Simulation summary

Task: estimate the PBEsol result for β-Nb₂N (P-31m).
Answer: lattice constant a 5.259 Å and lattice constant c 4.950 Å
When it is measured, a = 5.267, c = 4.987 Å.

Q: What does PBE give for a 2D sheet of SnPbSe₂Te (R3m) (1 layer)?
A: The density of states within about 0.2 eV of the Fermi level is 0.443 states/eV per atom.

Task: estimate the PET-OMAD-S (machine-learned potential) result for Si on the Ga site (SiGa) in ordered In₀.₅Ga₀.₅As₀.₅Sb₀.₅ (R3m) (1 in 7).
Answer: substitution energy 1.02 eV

Task: estimate the SevenNet-0+D3(BJ) (machine-learned potential) result for ordered InSe₀.₅S₀.₅ (R3m).
Answer: bulk modulus 29 GPa

Q: What does PBE give for Rb2Cu2Cl3Br3 (Cm) (remark: doubtful: it includes the strain energy of another functional's geometry)?
A: The energy of formation is -1.01 eV/atom.

Q: What does PBEsol give for ordered Ge₀.₅Sn₀.₅S₀.₅Se₀.₅(11-20) (R3m) (6.0 Å film)?
A: The ionization energy is 4.48 eV.

Task: estimate the PET-MAD-S 1.6 (machine-learned potential) result for In2GaSb3 (Imm2).
Answer: elastic Debye temperature 210.8 K

Q: What does rSCAN give for Nb₃B₂ (P4/mbm) (remark: doubtful: it includes the strain energy of another functional's geometry)?
A: The energy of formation is -0.72 eV/atom.

Q: What does MACE-MPA-0 (machine-learned potential) give for Ni₂ZnPt₃ (C2/m)?
A: The shear modulus (Hill average) is 73.63 GPa, the Young's modulus (Hill average) is 196.9 GPa, the highest zone-centre vibration of the computed cell is 205.6 cm⁻¹, the energy of mixing from PtZn and PtNi in the P4/mmm structure is 9.233 meV/atom, the Poisson's ratio (Hill average) is 0.337 and the longitudinal speed of sound in a polycrystal is 4.403 km/s.

Q: What does PBEsol give for a (100)-oriented film of ordered W₀.₅Mo₀.₅Si₂ (about 8 Å thick ({001} on the underlying tetragonal axes), with Ge for the outermost Si)?
A: The mean distance to the nearest neighbour is 2.601 Å, the height between the outermost atoms is 6.692 Å and the distance from a replaced site to the nearest atom of the rest of the film is 2.669 Å.

Task: estimate the PBEsol result for Pt.
Answer: lattice constant a 3.912 Å, density 21.64 g/cm³, mean distance to the nearest neighbour 2.767 Å and mean distance from Pt to its 12 nearest neighbours 2.767 Å
As measured, it has a = 3.92 Å (cubic) and a density of 21.44 g/cm³ (fcc, 298 K).

Q: What does LDA give for a neutral B vacancy defect (VB) (site 1 of 6) in ReNbB₄ (P-6m2) (48-atom cell, from the pure elements)?
A: The defect formation energy is 2.33 eV.

Q: What does revPBE give for MgSiO₃ (C2/m) (remark: doubtful)?
A: The hole mass (harmonic mean over directions) is 8.297 m_e.

Task: estimate the PBE result for NbScO₄ (I4₁/a).
Answer: energy of formation -3.04 eV/atom

Q: What does LDA give for AlInO₃(11-20) (R3c) (5.1 Å film)?
A: The surface energy is 1.47 J/m2.

Q: What does PBE give for the (100) surface of ZrCuInBi (P4/nmm) (6.3 Å film)?
A: The work function is 4.03 eV.

Task: estimate the PET-OMAD-S (machine-learned potential) result for body-centered tetragonal In.
Answer: elastic constant C11 36.82 GPa, elastic constant C12 44.69 GPa, elastic constant C13 38.23 GPa, elastic constant C33 40.39 GPa and elastic constant C44 10.74 GPa
As measured, In (I4/mmm) has a C11 of 44.5 GPa (single crystal, 293 K), a C12 of 40 GPa (single crystal), a C13 of 41 GPa (tetragonal, In type), a C33 of 44.3 GPa (tetragonal, single crystal, 300 K, adiabatic) and a C44 of 6.51 GPa (tetragonal, single crystal).

Q: What does PW91 give for B20 NiSi(001) (P2₁3) (11.3 Å film) (remark: doubtful: it includes the strain energy of another functional's geometry)?
A: The surface energy is 0.91 J/m2.

Task: estimate the r2SCAN result for S on the N site (SN) in Ti₄C₃N (R-3m) (1 in 4).
Answer: substitution energy 2.24 eV

Q: What does r2SCAN give for NiPdCo(11-20) (P3m1) (5.3 Å film) (remark: doubtful: it includes the strain energy of another functional's geometry)?
A: The surface energy is 1.88 J/m2.

Task: estimate the RPBE result for beta-Ga₂O₃(100) (11.9 Å film) (remark: doubtful: it includes the strain energy of another functional's geometry).
Answer: surface energy 0.31 J/m2

Q: What does PBE0@PBE give for a 2D sheet of Sn₂HfSe₆ (C2/m) (2 layers)?
A: The ionization energy is 6.65 eV.

Task: estimate the vdW-DF result for Al₃Ga₂In₃P₃N₅ (Cm).
Answer: volume 17.0 Å³/atom

Task: estimate the PET-OMat-S (machine-learned potential) result for the (11-20) surface of SnGeSi (P3m1) (8.3 Å film, hydrogen-capped).
Answer: surface energy relative to the bulk and H2 molecules 0.167 J/m²

Q: What does SevenNet-0 (machine-learned potential) give for Ta on the Mo site (TaMo) in Al₅CuMoW (P4/mmm) (1 in 4)?
A: The substitution energy is 0.38 eV.

Q: What does Stillinger-Weber (force field) give for ordered Zn₀.₅Cd₀.₅Te₀.₅Se₀.₅ (Pmm2)?
A: The highest zone-centre vibration of the computed cell is 301.6 cm⁻¹ and the energy of mixing from Cd2TeSe and Zn2TeSe in the P-4m2 structure is 12.07 meV/atom.

Task: estimate the HSE06@PBE result for Mg2CdZnO4 (P3m1).
Answer: calculated smallest direct gap 2.356 eV

Task: estimate the PBEsol result for NbTiSi₄ (Amm2).
Answer: lattice constant a 3.578 Å, lattice constant b 3.524 Å and lattice constant c 13.58 Å

Q: What does PBE+D3 give for ordered SrClBr₀.₅I₀.₅(11-20) (R3m) (9.6 Å film)?
A: The ionization energy is 6.59 eV.

Task: estimate the r2SCAN result for a neutral Ge antisite on the Si site (GeSi) (site 1 of 5) in ordered W₀.₇₅Mo₀.₂₅Ge₀.₂₅Si₁.₇₅ (Pmm2) (24-atom cell).
Answer: mean outward shift of the defect site's first shell of neighbours 0.022 Å and largest shift of a host atom 0.027 Å

Task: estimate the PBE result for TaNbCr4 (P63mc).
Answer: density of states within about 0.4 eV of the Fermi level 1.040 states/eV per atom

Task: estimate the LDA result for ordered KCl₀.₅Br₀.₅(11-20) (R-3m) (4.4 Å film).
Answer: surface energy 0.29 J/m2